Computed values

We ran PBE on MnFe4Co2 (Fmm2) (+1.6% biaxial strain in the (001) plane, other dimensions held) and found that its density of states within about 0.2 eV of the Fermi energy is 0.981 states/eV per atom, its spin polarization near the Fermi level is -1.84 %, its max. atomic spin moment m_s is 2.693 μB, its strain energy per atom is 8.393 meV/atom and its average in-plane stress (tensile positive) is 6.870 GPa.

When Cs2PbGeCl6 (P4/mmm, #123) is calculated with LDA, the hole conductivity effective mass (directional harmonic mean) is 0.159 m_0.

When Nb3CN2 (Pmmn, #59) is calculated with PBE, the mean atomic volume is 11.0 A^3/atom.

When ordered W0.5Mo0.5O2 (Cmmm, #65) (-0.75% [010] uniaxial strain) is calculated with r2SCAN, the mean atomic volume is 10.9 A^3/atom.

When SnSiGeO6 (P2, #3) is calculated with LDA, the electron band mass is 0.50 m_0.

We ran LDA on CsCl-type MnAu and found that its mean atomic volume is 14.7 A^3/atom.

When Pd2NiSi6 (I4/mmm, #139) (keeping the Co2NiSi6 lattice) is calculated with PBEsol (remark: without LO-TO splitting), the ω_max(Γ) is 507 cm-1.

We ran PBE0@PBE on Al5BN6 (P3m1) (at 7.5 GPa) and found that its calculated VBM–CBM gap is 6.57 eV.

We ran PBE0@PBE on CsAlSeTe (Fmmm, #69) and found that its calculated minimum vertical band gap is 3.704 eV.

We ran PBEsol on C11b WSi2 (-1.2% [110] uniaxial strain) (remark: without LO-TO splitting) and found that its ω_max(Γ) is 447 cm-1. When WSi2 (I4/mmm) is measured, the highest zone-centre phonon is 450 cm⁻¹ (film, Raman scattering).

When LiRuCd2 (Fm-3m, #225) is calculated with r2SCAN (remark: doubtful: it includes the strain energy of another functional's geometry), the ΔH_f is 0.08 eV per atom.

We ran rev-vdW-DF2 on ordered W0.25Mo0.75Te2 (Imm2, #44) ((010) in-plane biaxial strain of +3%, no out-of-plane cell relaxation) and found that its average in-plane stress (tensile positive) is 4.174 GPa.

When hcp Y is calculated with MEAM (force field) (remark: without LO-TO splitting), the ω_max(Γ) is 139 cm-1.

We ran PW91 on Ni3Cu (I4/mmm, #139) and found that its density of states within about 0.2 eV of the Fermi energy is 1.188 states/eV per atom, its average band velocity magnitude at E_F is 2.189 10⁵ m/s, its spin polarization near the Fermi level is -65.94 % and its max. atomic spin moment m_s is 0.545 μB.

When HfTaNbSe6 (P3m1, #156) is calculated with LDA (remark: doubtful: it includes the strain energy of another functional's geometry), the ΔH_f is -0.96 eV per atom.

When ordered Zr0.5Ti0.5C (R-3m, #166) is calculated with LDA, the density of states within about 0.2 eV of the Fermi energy is 0.155 states/eV per atom and the average band velocity magnitude at E_F is 5.434 10⁵ m/s.